Computed values

In2Se6Zn3 (R3) | DFT (r2SCAN) | stiffness matrix element C33 89.86 GPa | stiffness matrix element C44 18.08 GPa | VRH Poisson's ratio 0.281 | speed of sound (longitudinal, polycrystalline) 3.709 km/s | transverse elastic wave velocity in the polycrystal 2.046 km/s | Debye characteristic temperature from elastic data 230.0 K
N3WY (Pmc21) | PET-MAD-S 1.6 (machine-learned potential) | formation enthalpy -1.23 eV per atom
MoN3Nb2 (Cm) | HISS | density of states within about 0.2 eV of the Fermi energy 0.286 states/eV per atom
Bi2Te3S (P1) | DFT-LDA | volume 32.3 A^3/atom
CsNaTiO3 (Cmcm) | HSE06+BSE | EB of the lowest-lying direct exciton 1.425 eV | energy of the lowest optically active exciton 3.864 eV | real part of the complex refractive index at 589 nm with excitonic effects 1.977
CTe2 (Pa-3) | r²SCAN+D3(BJ) (remark: without LO-TO splitting) | top zone-centre optical mode 1116 cm⁻¹
LaO8Ta2Y (P2) | hybrid DFT (HSE06) | calculated Eg^dir 5.827 eV
AlAs3Ga2 (I-4m2), at 1 GPa | GFN1-xTB (tight binding) | volume 22.8 A^3/atom
AlTi3W2 (P4/mmm) | PET-OMat-S (machine-learned potential) | largest normal-mode wavenumber at the simulation cell's Brillouin-zone center 321.8 cm⁻¹
La2O3 (C2/m) | DFT (PBEsol) | mean bond length between the La site and its 7 nearest neighbours 2.509 Å
InLaSe2 (R3m) | rVV10 (remark: without LO-TO splitting) | top zone-centre optical mode 147 cm⁻¹
InN (F-43m), biaxial ε∥ = -1.2%, (001) plane | DFT (r2SCAN) | ρ 6.886 g/cm³ | nearest-neighbor distance averaged over all atoms 2.161 Å | shortest bond length from N to its first coordination sphere 2.161 Å | maximum first-shell N–neighbour separation r_max 2.161 Å | lattice strain Δd/d0 of the (001) planes 1.586 %; vs measured: unstrained InN (cubic, F-43m): density = 6.97 g/cm³ (X-ray)
AgMgRbTe2 (I-4m2), -1% axial strain in the [001] direction | GW (G0W0 from HSE06) | calculated Eg^dir 2.844 eV
AsLiNa2 (P63/mmc) | PET-MAD-S 1.6+D3(BJ) (machine-learned potential) | wavenumber of the lowest-lying optical phonon at the Brillouin zone centre (negative if imaginary) 73.79 cm⁻¹ | directionally averaged lattice thermal conductivity κL at room temperature 3.536 W/(m·K) | κL perpendicular to c at room temperature 3.747 W/(m·K) | κL along the c axis at room temperature 3.114 W/(m·K) | κl,avg (300 K, no isotope scattering) 3.568 W/(m·K)
foordite Nb2O6Sn, ε = -3.6% along [100], all other strain components zero | DD-RSH-CAM | calculated band gap 2.64 eV; vs measured: unstrained Nb2O6Sn (C2/c): optical gap = 2.3 eV (powder, diffuse reflectance)
Cl3CoTl (P63/mmc), biaxial ε∥ = -2.4%, (10-10) plane | TM | density of states within about 0.2 eV of the Fermi energy 0.366 states/eV per atom | spin polarization near the Fermi level -0.82 % | maximum local spin moment 2.405 Bohr magnetons
GaLaNi2 (P63/mmc) | DFT-LDA | volume 17.2 A^3/atom
MoTe4V (P-6m2) | DFT-LDA | maximum local spin moment 0.721 Bohr magnetons
F6SrTi (R-3m), (0001) plane strained biaxially by -2.25%, remaining dimensions unchanged | DFT (PBEsol) (remark: without LO-TO splitting) | top zone-centre optical mode 640 cm⁻¹
CuNa2O2Rb (I4/mmm) | DFT (r2SCAN) | formation enthalpy -1.25 eV per atom
Bi2CaO6Sn (R3) | DFT (PBEsol) | GH 33.23 GPa | polycrystalline Young's modulus (Hill) 89.08 GPa | stiffness matrix element C11 166.1 GPa | stiffness matrix element C12 113.5 GPa | stiffness matrix element C13 53.25 GPa
B1 NZr, biaxial ε∥ = +1.5%, (111) plane | TM | volume 12.2 A^3/atom; vs measured: unstrained NZr (Fm-3m): volume = 11.99 Å³/atom (diffraction)
HfS4Ti (C2/c) | r²SCAN+rVV10 | mean bond length between the Ti site and its 6 nearest neighbours 2.441 Å
AgGaHf (Amm2) | DFT (PBEsol) | calculated band gap 0.00 eV